Simulation summary

Au1 Ba4 Bi2 Cu1 [P4/mmm] by hybrid DFT (HSE06) => calculated smallest direct gap 0.951 eV, hole mass (harmonic mean over directions) 0.150 m_e
As1 F3 S1 [Pnma] by r2SCAN+D3(BJ) => calculated smallest direct gap 2.949 eV
Ga2STe2 [Imm2] by hybrid DFT (HSE06) => calculated smallest direct gap 2.425 eV, hole mass (harmonic mean over directions) 0.394 m_e
Al1 Cs3 F6 [I4/mmm] by evGW0@PBEsol => calculated smallest direct gap 9.687 eV
CuAgSbO3 [Pc], on the lattice of CuAgBiO3 by BEEF-vdW => calculated smallest direct gap 1.173 eV
ordered Zr$_3$Mo$_{0.5}$W$_{0.5}$N$_6$ [Cm], +0.5% uniaxial strain along [010] by hybrid DFT (HSE06) => calculated smallest direct gap 2.815 eV
ordered Mg$_{0.8}$Cd$_{0.2}$S$_{0.8}$Te$_{0.2}$ [I4/m] by DFT (PBEsol) => calculated smallest direct gap 1.439 eV
ordered PbCd$_2$Se$_{1.5}$Te$_{1.5}$ [Cm] by CAM-B3LYP => calculated smallest direct gap 4.067 eV
ordered GaTe$_{0.5}$Se$_{0.5}$ [P6$_3$mc] by GW (G₀W₀@HSE06) => calculated smallest direct gap 1.753 eV [measured: GaTe0.5Se0.5 (alloy, monoclinic, C2/m): band gap = 1.8 eV (nanostructure, photoluminescence)]
Ag2 Hg1 S1 Sn1 Te3 [Cm], -1.6% biaxial strain in the (010) plane by PBEsol0 (remark: doubtful) => calculated smallest direct gap 0.924 eV
HfS3 [P21/m], -0.5% uniaxial strain along [010] by HSE06+D3 => calculated smallest direct gap 1.951 eV, energy relative to the unstrained cell 0.275 meV/atom, uniaxial stress, positive in tension -0.783 GPa [measured: HfS3 (monoclinic ZrSe3-type, P21/m): smallest direct gap = 2.3 eV (nanostructure, UV-vis-NIR absorption)]
C$_4$H$_6$N$_2$Te$_2$Pb [Pmmn], at 1 GPa by r2SCAN+rVV10+SOC => calculated smallest direct gap 1.786 eV
ordered Mg$_2$Si$_{0.5}$Ge$_{0.5}$O$_4$ [F$\bar{4}$3m], -0.75% biaxial strain in the (001) plane by HSE12s => calculated smallest direct gap 6.508 eV
Ba3In2As2P2 [Cm], +1.5% biaxial strain in the (001) plane, other dimensions held by evGW@r2SCAN => calculated smallest direct gap 1.143 eV
CaB2O4 [Cccm] by DSH => calculated smallest direct gap 9.549 eV
AgCuCdSiTe4 [I-4] by hybrid DFT (HSE06) => calculated smallest direct gap 1.156 eV
Ca2 O8 Sn1 Ti2 [C2/m], +3% uniaxial strain along [001] by hybrid DFT (HSE06) => calculated smallest direct gap 4.785 eV, energy relative to the unstrained cell 7.275 meV/atom, uniaxial stress, positive in tension 6.113 GPa
C4H12F4O2Se2Sn2 [P-1], at 1 GPa by HSE06+D3(BJ) => calculated smallest direct gap 4.935 eV, hole mass (harmonic mean over directions) 1.946 m_e
Cs1 Fr1 Na1 Sb1 [P$\bar{3}$m1] by B1WC => calculated smallest direct gap 1.076 eV
In1 S1 [Pnnm], +2.25% shear strain between [010] and [100] by hybrid DFT (HSE06) => calculated smallest direct gap 2.457 eV, median energy of the optical transitions 5.058 eV [measured: unstrained In1 S1 (orthorhombic, Pnnm): smallest direct gap = 2.58 eV (single crystal, 10 K, optical absorption)]
Ag1 As1 Li2 S3 Se1 [Cm], +2.4% biaxial strain in the (100) plane by hybrid DFT (HSE06) => calculated smallest direct gap 2.753 eV, energy relative to the unstrained cell 4.819 meV/atom, mean in-plane stress, positive in tension 1.507 GPa
Bi1 Ca2 K2 Sb1 [P4mm] by CAM-B3LYP => calculated smallest direct gap 4.318 eV
MgHgBe2Te4 [R3m] by hybrid DFT (HSE06) => calculated smallest direct gap 1.667 eV, hole mass (harmonic mean over directions) 0.288 m_e
CaHfCl6 [R-3] by hybrid DFT (HSE06) => calculated smallest direct gap 5.568 eV, shear modulus (Hill average) 11.28 GPa, Young's modulus (Hill average) 26.37 GPa, elastic constant C11 25.08 GPa, elastic constant C12 0.04 GPa, elastic constant C13 10.74 GPa